Simulation summary

Task: estimate the AM05 result for Ag2 Cl1 F1 [No. 123].
Answer: volume 17.7 Å³ per atom

Q: What does HSE06@PBE give for B1 Be2 Cs1 F2 O3 [No. 155]?
A: The calculated smallest direct gap is 7.934 eV.
In experiments on B1 Be2 Cs1 F2 O3 (R32), the optical gap is 8.23 eV (UV absorption edge).

Task: estimate the DFT (LDA) result for Ni1 O2 Zn1 [No. 166].
Answer: volume 9.0 Å³ per atom

Task: estimate the DFT-r2SCAN result for Ge1 O4 Sn1 [No. 119] (uniaxial strain ∥ [001]: -1.2%).
Answer: energy relative to the unstrained cell 1.012 meV/atom and uniaxial stress, positive in tension -1.983 GPa

Q: What does DFT-PBE give for Ca1 Hf1 O6 Pb1 Ti1 [No. 112]?
A: The formation energy is -2.83 eV per atom.

Q: What does DFT-r2SCAN give for cubic Laves phase MgZn2 ((001) plane strained biaxially by -3%, remaining dimensions unchanged)?
A: The density of states within about 0.2 eV of the Fermi level is 0.202 states/eV per atom and the mean in-plane stress, positive in tension is -6.705 GPa.

Task: estimate the DFT-PBE result for LuPtSn [P-62m] (+3% biaxial strain in the (0001) plane, other dimensions held).
Answer: density of states within about 0.2 eV of the Fermi level 0.397 states/eV per atom, energy relative to the unstrained cell 27.10 meV/atom and mean in-plane stress, positive in tension 6.358 GPa

Q: What does DFT-PBEsol give for Cu1 In3 [No. 139] (cell parameters taken from AgIn3)?
A: The density of states within about 0.2 eV of the Fermi level is 0.449 states/eV per atom and the mean Fermi velocity is 12.29 10⁵ m/s.

Q: What does DFT-PBE give for Ge3 N8 Si3 [No. 9] (+1.2% (001) biaxial strain) (remark: doubtful)?
A: The hole mass (harmonic mean over directions) is 1.335 m_e.

Task: estimate the DFT-PBE result for Al1 As1 Ga1 In2 P3 [No. 25] (pressure: 3 GPa) (remark: doubtful).
Answer: mean electronic relative permittivity 10.50 and long-wavelength refractive index (mean over directions) 3.241

Task: estimate the rev-vdW-DF2 result for NbW2MoSe8 [P3m1] (at 4 GPa).
Answer: density of states within about 0.4 eV of the Fermi level 0.220 states/eV per atom

Task: estimate the DFT-PBEsol result for Hf4Ti2SiGeO16 [P-4m2].
Answer: formation energy -3.16 eV per atom

Q: What does revPBE give for Ag1 Ni2 Sn1 [No. 225] (+0.8% (111) biaxial strain)?
A: The density of states at the Fermi level is 0.594 states/eV per atom and the mean Fermi velocity is 5.986 10⁵ m/s.

Q: What does DFT-r2SCAN give for Co1 Fe1 Si4 [No. 123]?
A: The volume is 12.6 Å³ per atom.

Task: estimate the rVV10 result for Al1 As3 B2 [No. 156] (+0.8% (0001) biaxial strain).
Answer: strain normal to the (0001) plane -0.230 %

Task: estimate the mBJ result for Cd1 Mn3 Te4 [No. 160] (+0.8% (0001) biaxial strain).
Answer: largest spin moment on one atom 4.455 μB

Q: What does GW (G₀W₀@LDA) give for cubic perovskite BaTiO3?
A: The calculated smallest direct gap is 3.336 eV.
Measurements on it find a band gap of 3.41 eV (thermal gap from high-temperature equilibrium conductivity (above 600 C), conductivity minimum vs PO2).

Q: What does MACE-MPA-0+D3(BJ) (machine-learned potential) give for Br4 Cu1 Sb1 [No. 10]?
A: The formation energy is -0.68 eV per atom.

Task: estimate the DFT-PBE result for Ba1 O2 S1 Ti1 [No. 25] (-0.8% (010) biaxial strain).
Answer: energy relative to the unstrained cell 1.297 meV/atom and mean in-plane stress, positive in tension -1.307 GPa

Task: estimate the DFT-PBE result for O6 Sn1 Sr2 Zr1 [No. 87] (+1% (110) biaxial strain).
Answer: energy relative to the unstrained cell 2.621 meV/atom and mean in-plane stress, positive in tension 2.918 GPa

Task: estimate the PET-MAD-S 1.6 (machine-learned potential) result for Nb1 Ru4 Ta1 Ti2 [No. 47].
Answer: formation energy -0.59 eV per atom

Task: estimate the rev-vdW-DF2 result for Mo1 Nb1 Te8 W2 [No. 156] (pressure: 4 GPa).
Answer: lattice constant a 3.506 Å, lattice constant c 26.77 Å, density 9.191 g/cm³, mean distance to the nearest neighbour 2.730 Å and mean distance from the Te site to its 3 nearest neighbours 2.730 Å

Q: What does PBE+U give for Li2 Nb1 O6 Ta1 [No. 12]?
A: The calculated band gap is 3.71 eV.

Q: What does DFT-PBEsol give for Gd1 Nb1 O4 [No. 141]?
A: The volume is 14.8 Å³ per atom.